Computed values

r²SCAN+rVV10 gives MnRhCoAl (space group F-43m) a near-Fermi-level density of states (DOS, window half-width ≈ 0.2 eV) of 0.469 states/eV per atom, a ⟨vF⟩ of 2.442 10⁵ m/s, a spin polarization ratio near the Fermi energy of 29.06 % and a highest spin moment of any atom of 3.359 Bohr magnetons.

DFT (r2SCAN) predicts that Ga2Ni4La2Ca (space group C2/m, #12) has a volume of 19 Å^3/atom.

DFT-PBEsol predicts that AlPdLi2 (space group F-43m, #216) has a K0 of 75 GPa.

DFT (r2SCAN) gives ScCoZn (space group Imma) (-2% biaxial strain in the (100) plane) a calculated Eg of 0.0 eV.

r²SCAN+D3(BJ) predicts that C4H10N2O4 (space group P212121, #19) ((001) in-plane biaxial strain of -1.5%) has a hole eff. mass (directional harmonic avg.) of 4.068 m₀.

optPBE-vdW predicts that Ni7PdGe4 (space group P-3m1, #164) has a near-Fermi-level density of states (DOS, window half-width ≈ 0.4 eV) of 0.533 states/eV per atom.

evGW0@r²SCAN predicts that MgCN2 (space group R-3m) (-3% uniaxial strain along [0001], other dimensions held) has a calculated minimum vertical band gap of 6.869 eV.

PBEsol+D3(BJ) gives C17H10N5O8Se4 (space group P-1, #2) (at the lattice parameters of C17H10N5O8S4) a calculated Eg of 0.8 eV.

r²SCAN+D3(BJ) predicts that MoWNbS6 (space group P3m1, #156) (uniaxial strain ∥ [11-20]: +1.5%) has an average Poisson strain of -0.342 %.

DFT-PBEsol predicts that W2InCuS8 (space group C2/c, #15) has a mean first-shell distance at the S site of 2.485 Å.

MACE-MPA-0 (machine-learned potential) predicts that Pd4Cu3Ge (space group I4/mmm) (remark: without LO-TO splitting) has a top zone-centre optical mode of 207 cm-1.

r²SCAN+rVV10 predicts that MoPtTe4 (space group C2/m, #12) has a ΔEf of -0.2 eV per atom.

hybrid DFT (HSE06) gives ZnMoCl6 (space group R-3) a magnetization M of 0.2 μB per atom.

SevenNet-0 (machine-learned potential) predicts that CeLaCd3Pb3 (space group P-4m2) (+2.4% biaxial strain in the (100) plane) has an energy relative to the unstrained structure of 4.748 meV/atom and a mean biaxial stress (tension positive) of 1.079 GPa.

DFT (r2SCAN) predicts that orthorhombic cesium lead bromide (uniaxial strain ∥ [010]: -2.4%) has a longest Br bond length in the first coordination shell of 3.242 Å and an average Poisson strain of 0.890 %.

In the lab, unstrained ZnTe (F-43m) shows an electron mass of 0.12 m_e (weighted average over directions). DFT-PBEsol predicts that zinc telluride (ZnTe) (space group P6422, #181) ((11-20) in-plane biaxial strain of -2.4%) has an electron effective mass of 0.05 m₀.

MS0 predicts that BiSnSrNaO6 (space group F-43m, #216) (remark: doubtful) has a near-Fermi-level density of states (DOS, window half-width ≈ 0.2 eV) of 0.222 states/eV per atom.

DFT (r2SCAN) predicts that Zn3Cd2Se3Te2 (space group R3m, #160) (P = 2 GPa) has a calculated Eg of 0.4 eV.

DFT (r2SCAN) predicts that PtMgLiSb (space group F-43m, #216) has a near-Fermi-level density of states (DOS, window half-width ≈ 0.2 eV) of 0.089 states/eV per atom, a Hill shear modulus of 33.63 GPa, a modulus of elasticity (Hill average) of 90.16 GPa, an elastic tensor component C11 of 112.7 GPa, an elastic tensor component C12 of 84.81 GPa and an elastic tensor component C44 of 59.83 GPa.

EAM (force field) predicts that AlCu2Au (space group P21/m, #11) has a K0 of 115 GPa.

Stillinger-Weber (force field) predicts that zinc sulfide (ZnS) (space group P63mc, #186) (uniaxial strain ∥ [11-20]: +1.2%) has an energy relative to the unstrained structure of 0.520 meV/atom and a uniaxial tensile stress (negative in compression) of 0.696 GPa.

rev-vdW-DF2 gives Hf2CuSb3 (space group P-4m2, #115) (remark: doubtful: the k-mesh, or the interpolation on it, may be too coarse) a near-Fermi-level density of states (DOS, window half-width ≈ 0.2 eV) of 0.520 states/eV per atom.

DFT (r2SCAN) gives VNb2TaN4 (space group Pmm2, #25) (remark: without LO-TO splitting) a top zone-centre optical mode of 660 cm-1.

DFT (LDA) predicts that CuCoPtTi (space group Pmmm, #47) (remark: doubtful: it includes the strain energy of another functional's geometry) has a ΔEf of -0.5 eV per atom.

hybrid DFT (HSE06) predicts that NiPtTi2Si2 (space group R3m, #160) (uniaxial strain ∥ [11-20]: +1.2%) has a strong-absorption onset (α = 10 μm⁻¹) of 1.963 eV, a 589 nm reflectivity of 50.80 %, an index of refraction n for 589 nm light of 5.780, an extinction coefficient κ (λ = 589 nm) of 1.014, an index of refraction n for 193 nm light of 1.915 and an extinction coefficient κ (λ = 193 nm) of 2.197.

Experimentally, C2H8FN4O4P (Cc) has a = 6.657, b = 6.995, c = 16.288 Å (single crystal, 119.8 K, single-crystal X-ray diffraction, on the paper's own axes). HSE06+D3 predicts that C2H8FN4O4P (space group Cc) has a unit-cell edge length a of 6.554 Å, a cell length b of 6.968 Å, a unit cell dimension c of 16.27 Å, a crystal density of 1.821 g/cm³, an average nearest-neighbor distance of 1.151 Å and a conventional-cell β of 97.36 °.

DFT-PBEsol predicts that AuMo3 (space group Pm-3n, #223) has a volume of 16 Å^3/atom.

rVV10 gives C4H12I4N2 (space group P-1, #2) (P = 3 GPa) (remark: doubtful) an electron effective mass of 1.04 m₀.

DFT (r2SCAN) predicts that lithium barium orthosilicate (Li2BaSiO4) (space group I-42m, #121) ((100) in-plane biaxial strain of +2%) has a median of the energy distribution of optical transitions of 11.40 eV, an energy relative to the unstrained structure of 3.433 meV/atom and a mean biaxial stress (tension positive) of 2.467 GPa.

hybrid DFT (HSE06) gives YMn3Al3GaO12 (space group R-3) (spins parallel) a calculated Eg of 4.5 eV.

DFT (r2SCAN) predicts that MoRuCo (space group Amm2) (-0.5% biaxial strain in the (001) plane) has a longest Mo bond length in the first coordination shell of 2.883 Å and a lattice strain Δd/d0 of the (001) planes of 0.414 %.

MACE-MPA-0 (machine-learned potential) gives Al2HgCu2S5 (space group Cc, #9) a K0 of 54 GPa.